PdAuAg6 intermetallic (P4/mmm, tetragonal) (-2.4% biaxial (001) strain at constant perpendicular cell length) was studied in WC, where its density of states within about 0.2 eV of the Fermi level equals 0.219 states/eV per atom.
rhombohedral TaBiBa2O6 (-3% biaxial (0001) strain at constant perpendicular cell length) was studied in HSE06@PBE, where its theoretical band gap equals 3.6 eV. In experiments on TaBiBa2O6 (R-3), the band gap is 3.2 eV (film, 40 nm, optical absorption).
manganese disulphide (MnS2) (Pa-3, cubic) was studied in GGA-PBEsol, where its net moment equals 0.3 μB per atom.
Within SevenNet-l3i5 (machine-learned potential), antiperovskite Ca3SnO (Pm-3m) (+3.6% shear strain between [001] and [110]) is found to have an energy relative to the unstrained cell of 3.284 meV/atom and a shear stress of 1.284 GPa.
Within GGA-PBE, CoNiCu2 intermetallic (Pmm2, orthorhombic) ([001] axis strained uniaxially by +1.5%) is found to have a longest distance from Co to its first shell of neighbours of 2.563 Å and a mean transverse strain of -0.437 %.
famatinite-type Cu3AsSe4 (pressurized to 3 GPa) was studied in LDA, where its change in volume equals -3.422 %.
Within GGA-PBE, high-temperature hexagonal CsCuCl3 (P63/mmc) (at 3 GPa) is found to have a change in volume of -13.01 %.
WMoIr3Al7 intermetallic (P312, trigonal) was studied in RPBE (remark: doubtful: it includes the strain energy of another functional's geometry), where its energy of formation equals -0.3 eV per atom.
HfTiGe2 (hafnium titanium germanide) (Cmmm, orthorhombic) ([010] axis strained uniaxially by -1.5%) was studied in GGA-PBEsol, where its density of states within about 0.2 eV of the Fermi level equals 0.511 states/eV per atom.
Within SevenNet-0 (machine-learned potential), Pb2HfSnO6 (lead hafnium tin oxide) (I4mm, tetragonal) (remark: without LO-TO splitting) is found to have a top optical phonon of 759 cm⁻¹.
W2Ta2C3N (Fmm2, orthorhombic) (biaxially strained by -4.5% in the (001) plane) was studied in GGA-PBE, where its volume equals 10 Å³ per atom.
Within MACE-MPA-0 (machine-learned potential), Ba3HfSn2O9 (barium hafnium tin oxide) (P4/mmm, tetragonal) (remark: without LO-TO splitting) is found to have a top optical phonon of 667 cm⁻¹.
Within r²SCAN, NbScLaNaO6 (C2/m, monoclinic) ([100] axis strained uniaxially by +3%) is found to have a longest distance from Sc to its first shell of neighbours of 2.165 Å and a mean transverse strain of -0.635 %.
Within RPBE, a two-dimensional crystal of cadmium(II) fluoride (CdF2) (+0.8% uniaxial strain along the shortest lattice vector) is found to have an ionization potential of 8.6 eV.
FeSi-type osmium monosilicide was studied in PET-MAD-S 1.6+D3(BJ) (machine-learned potential), where its lowest optical phonon at the zone centre (negative if imaginary) equals 111.1 cm⁻¹.
Within r²SCAN, Pd2Pt2GeSi3 (Pm, monoclinic) ([001] axis strained uniaxially by +3%) is found to have a volume of 15 Å³ per atom.
Re2Pt2S7Se (P3m1, trigonal) was studied in PBE+D3(BJ), where its density equals 8.253 g/cm³, its mean distance to the nearest neighbour equals 2.421 Å, its lattice constant a equals 3.310 Å, its lattice constant c equals 22.61 Å and its mean distance from the Pt site to its 6 nearest neighbours equals 2.431 Å.
CeLi2P2 (cerium lithium phosphide) (P4/nmm, tetragonal) (at the lattice parameters of CeRh2P2) was studied in GGA-PBEsol, where its density of states within about 0.2 eV of the Fermi level equals 1.359 states/eV per atom, its spin polarisation near the Fermi level equals 84.65 % and its largest spin moment on one atom equals 0.745 μB.
Within LDA, L12 Tl3Y is found to have a theoretical band gap of 0.0 eV. Experiment gives it a band gap of 0 eV (L1_2, a metal, no gap).
Within PET-MAD-S 1.6 (machine-learned potential), LaAu3SiAl (P2/m) (-1.5% uniaxial strain along [100]) is found to have an energy relative to the unstrained cell of 1.457 meV/atom and a uniaxial stress, positive in tension of -1.609 GPa.
inverse perovskite PbBa3O (biaxially strained by -0.8% in the (001) plane) was studied in PBE+D3(BJ), where its volume equals 32 Å³ per atom. As measured, unstrained PbBa3O (Pm-3m) has a volume of 32.54 Å³/atom (diffraction).
molybdenum (Mo) was studied in GGA-PBE, where its elastic constant C44 equals 101.2 GPa, its Poisson's ratio (Hill average) equals 0.302, its longitudinal speed of sound in a polycrystal equals 6.408 km/s, its transverse speed of sound in a polycrystal equals 3.414 km/s and its elastic Debye temperature equals 452.9 K. In the lab, Mo (Im-3m) shows a C44 of 109.2 GPa (single crystal, 273 K), a Poisson's ratio of 0.293 (bcc), a longitudinal speed of sound of 6.37 km/s (bcc, at 2.25 MHz), a transverse speed of sound of 3.35 km/s (polycrystal, 295 K) and a Debye temperature of 474 K (from the elastic constants, on a single crystal).
Within vdW-DF, BiCuSeO (P4/nmm) (-3% biaxial strain in the (110) plane, other dimensions held) is found to have a lowest optical phonon at the zone centre (negative if imaginary) of 49.05 cm⁻¹.
LaErPAs (R3m) was studied in SevenNet-0 (machine-learned potential), where its lowest optical phonon at the zone centre (negative if imaginary) equals 71.72 cm⁻¹.
LiBeAs (P4/nmm) (+2.25% biaxial strain in the (110) plane) was studied in PBEsol+D3(BJ), where its theoretical band gap equals 1.0 eV.
Within r2SCAN+SOC, Ba3P (barium phosphide) (P63/mcm, hexagonal) (pressurized to 2 GPa) is found to have a theoretical band gap of 0.0 eV.
Within GGA-PBEsol, TiCo6SiGe5 (P6mm, hexagonal) ([0001] axis strained uniaxially by -1.5%) is found to have a density of states within about 0.4 eV of the Fermi level of 0.746 states/eV per atom, a largest spin moment on one atom of 0.000 μB, an energy relative to the unstrained cell of 3.103 meV/atom and a uniaxial stress, positive in tension of -5.514 GPa.
Within LDA, γ-gallium(II) selenide is found to have a mean electron mass of 0.10 electron masses. In experiments on GaSe (phase not stated), the electron mass is 0.17 m_e (in the basal plane, direct-gap conduction band minimum).
TaZrC (P3m1) was studied in PET-OMat-S (machine-learned potential), where its shear modulus (Hill average) equals 72.37 GPa, its Young's modulus (Hill average) equals 189.6 GPa, its elastic constant C11 equals 327.6 GPa, its elastic constant C12 equals 82.11 GPa, its elastic constant C13 equals 87.53 GPa and its elastic constant C33 equals 329.2 GPa.
Ca5Si3 (I4/mcm) was studied in GGA-PBE, where its density equals 2.190 g/cm³, its mean distance to the nearest neighbour equals 2.927 Å, its lattice constant a equals 7.638 Å, its lattice constant c equals 14.80 Å and its mean distance from the Ca site to its first shell of neighbours equals 3.134 Å. Experiment gives it a density of 2.22 g/cm³ (Cr5B3 type, single crystal, X-ray density) and a = 7.64 Å (Cr5B3 type, single crystal).
Within MACE-MPA-0 (machine-learned potential), LaFe2P2 (lanthanum iron phosphide) (I4/mmm, tetragonal) (+1.6% biaxial (001) strain at constant perpendicular cell length) is found to have an energy relative to the unstrained cell of 9.453 meV/atom and a mean in-plane stress, positive in tension of 5.853 GPa.
HfWO5 (hafnium tungsten oxide) (Pmn21, orthorhombic) ([100] axis strained uniaxially by -0.5%) was studied in GGA-PBEsol, where its mean electron mass equals 0.67 electron masses.